Computed values

Within MS-PBEl, TiCo in #221 (remark: doubtful) is found to have a magnetization M of 0.44 μ_B/atom.

Cs2NiRhS4 in #10 (3 + 3 superlattice) was studied in PET-OMat-S (machine-learned potential), where its mean atomic volume equals 22.5 Å³/atom.

Within DFT-r2SCAN, Li2MnCl4 in #65 (remark: doubtful) is found to have a conduction-band effective mass of 1.80 m_e.

AgAuZnGeTe4 in P2 (2 + 2 superlattice) was studied in PET-OMat-S (machine-learned potential), where its K0 equals 43 GPa.

Within MACE-MPA-0 (machine-learned potential), Hf2Zr2MnFe3 in P4mm (2 + 2 superlattice) is found to have a mean atomic volume of 15.8 Å³/atom.

Within DFT-HSE06, ScAu in #51 is found to have a formation enthalpy of -0.86 eV per atom. Experimentally, ScAu (Pm-3m) has a formation enthalpy of -152 kJ/mol, or -0.789 eV/atom.

Within DFT-PBEsol, Pb2CdHgS3Se in #160 (1 + 1 superlattice) is found to have a formation enthalpy of -0.40 eV per atom.

ordered In0.5Ga0.5P in #65 (3 + 3 superlattice) was studied in GFN1-xTB (tight binding), where its mean atomic volume equals 25.4 Å³/atom.

Within DFT-r2SCAN, AgCuAuInBi2 in #6 (2 + 2 superlattice) is found to have a mean atomic volume of 23.8 Å³/atom.

LiAuSe in Cmcm was studied in DFT-HSE06, where its formation enthalpy equals -0.73 eV per atom.

TiRh2 in #12 was studied in r2SCAN+SOC (remark: doubtful: it includes the strain energy of another functional's geometry), where its formation enthalpy equals -0.73 eV per atom.

An isolated sheet of Mn2SSe2 (two layers, parallel, Se over Se) was studied in SOGGA, where its magnetization M equals 1.56 μ_B/atom.

Within MACE-MPA-0 (machine-learned potential), Zr4Ni in #87 is found to have a K0 of 105 GPa.

TaTiSi2 in #11 (4 + 4 superlattice) was studied in SCAN, where its density of electronic states g(E) within roughly 0.4 eV on either side of the Fermi level equals 0.477 states/eV per atom.

BaNi2Ga in #166 was studied in DFT-r2SCAN, where its mean atomic volume equals 20.8 Å³/atom.

K2AlInSb2 in #10 (2 + 2 superlattice) was studied in DFT-PBEsol, where its formation enthalpy equals -0.31 eV per atom.

Within DFT-HSE06, Al2Si2SbP in #6 (1 + 1 superlattice) is found to have a ρ_calc of 3.156 g/cc, an average nearest-neighbor distance ⟨dNN⟩ of 2.411 angstrom, a cell parameter a of 6.952 angstrom, a unit-cell parameter b of 4.008 angstrom, a cell length c of 9.926 angstrom and a β angle of the conventional unit cell of 90.04 °.

Within MS2, rock-salt ZrN in Fm-3m is found to have a mean atomic volume of 11.9 Å³/atom. Experimentally, ZrN (Fm-3m) has a volume of 11.99 Å³/atom (diffraction).

CuSiAsS in #160 was studied in DFT-HSE06, where its theoretical energy gap equals 1.03 eV.

Cs2PdBiSb in Amm2 (1 + 1 superlattice) was studied in DFT-PBEsol, where its formation enthalpy equals -0.45 eV per atom.

Within DFT-r2SCAN, L12 Pt3Ag in #221 is found to have a cell parameter a of 3.971 angstrom, a ρ_calc of 18.38 g/cc, an average nearest-neighbor distance ⟨dNN⟩ of 2.808 angstrom and an average distance from Ag to its 12 nearest neighbors of 2.808 angstrom. Experiment gives Pt3Ag (Pm-3m) a = 3.89 Å (L1_2).

An isolated sheet of ZnSnO3 was studied in MACE-MPA-0+D3(BJ) (machine-learned potential), where its formation enthalpy equals -1.55 eV per atom.

Within DFT-r2SCAN, SrCaTi2O6 in #123 (2 + 2 superlattice) is found to have a mean atomic volume of 11.7 Å³/atom.

Mg2RuAg in #123 was studied in WC, where its density of electronic states g(E) within roughly 0.4 eV on either side of the Fermi level equals 0.559 states/eV per atom.